compound  symmetry  system  method  remark  workfunction [eV]  observed
AuNbZr2(110) surface  P4/mmm  7.3 Å film  SCAN+rVV10  -  4.18  -
HfS2Se2V  Pm  2D form, 1 layer  vdW-DF2  doubtful  5.96  -
CuPdSn(001) surface  I4/mmm  20.3 Å film  HSEsol  -  4.59  -
PtTi5Zn2(100) surface  I4/mmm  3.8 Å film  r²SCAN  -  3.85  -
VMo  Fd-3m  (311) surface, 11.0 Å film  HSE06  -  3.71  -
GaNTi3(100) surface  P4/mbm  8.5 Å film  LDA  -  2.76  -
F6PdSb(001) surface  Fm-3m  4.2 Å film  HISS  -  6.50  -
Ag2AuPt(11-20) surface  P-6m2  5.6 Å film  LDA  -  4.72  -
Hf2ZrTiTe8  -  neutral Te vacancy (next to 2 Hf and 1 Ti) in a sheet, 36-atom cell  TM  -  4.66  -
Co2AuCuSn4  P-3m1  (11-20) surface, 10.1 Å film  r²SCAN  -  4.57  -
GaMg4Sn5(110) surface  P4/mmm  9.4 Å film  r²SCAN  -  4.00  -
Mg6Sr2Zn3(10-10) surface  P-62m  14.7 Å film  WC  -  2.26  -
vanadium(001) surface  Fd-3m  4.6 Å film  vdW-DF  -  3.13  V (Im-3m): work function = 4.44 eV (contact potential)
CaIrY(110) surface  F-43m  11.9 Å film  TASK  -  2.44  -
AuCu2Sn3(11-20) surface  R-3  7.3 Å film  r²SCAN  -  4.34  -
CoLa2Si(11-20) surface  R3m  6.1 Å film  HISS  -  2.74  -
vanadium ditelluride  R3m  2D form, 4 layers  vdW-DF2  -  5.21  VTe2 (P-3m1): work function = 4.7 eV (film, 1 layer, (001) face, 300 K, synchrotron photoemission)
Hf3Se10Ti2  -  indium substitutional on hafnium (site 2 of 2) in a sheet, 1 in 6  GGA-PBEsol  -  5.60  -
FeHf4Si(101) surface  P4/mcc  6.1 Å film  GAM  -  3.61  -
NbTi(110) surface  I4/mmm  8.2 Å film  HSE06  -  3.41  -
CoGeNi(100) surface  Pmc21  9.4 Å film  r²SCAN  -  4.75  -
YAg2Al  Fm-3m  (110) surface, 11.9 Å film  r2SCAN+rVV10  -  3.71  -
Se4SnZr  -  gallium substitutional on tin in a sheet, 16.7% Ga  HSE12s  -  6.65  -
Ag2Al2La(100) surface  I4/mmm  4.5 Å film  r²SCAN  -  3.85  -